DFT results

Formula, Symmetry, Method, B0 [GPa], expt.
NiInSb, F-43m, r2SCAN+rVV10, 99, -
rhombohedral Bi₂Se₃, -, r2SCAN+rVV10, 34, "bulk modulus 32.9 GPa (powder, equation-of-state fit)"
L11 CuNi, -, DFT-PBEsol, 203, -
CuZn2AlSe4, I-42m, r2SCAN+rVV10, 71, -
Ag₂SiS₃, #14, DFT-r2SCAN, 42, -
scheelite-type HfSiO4, I41/a, DFT-r2SCAN, 257, -
Bi₄Au₃Nd₃, #220, r2SCAN+rVV10, 78, -
Zn₂HgS₃, #36, r2SCAN+rVV10, 74, -
Zn3Mn9O16, P-4m2, r2SCAN+rVV10, 160, -
LaFe3(BO3)4, R32, r2SCAN+U, 174, -
Fe4Al3Si, P4/mmm, DFT-r2SCAN, 166, -
VNaO₂F₂, #13, DFT-r2SCAN, 52, -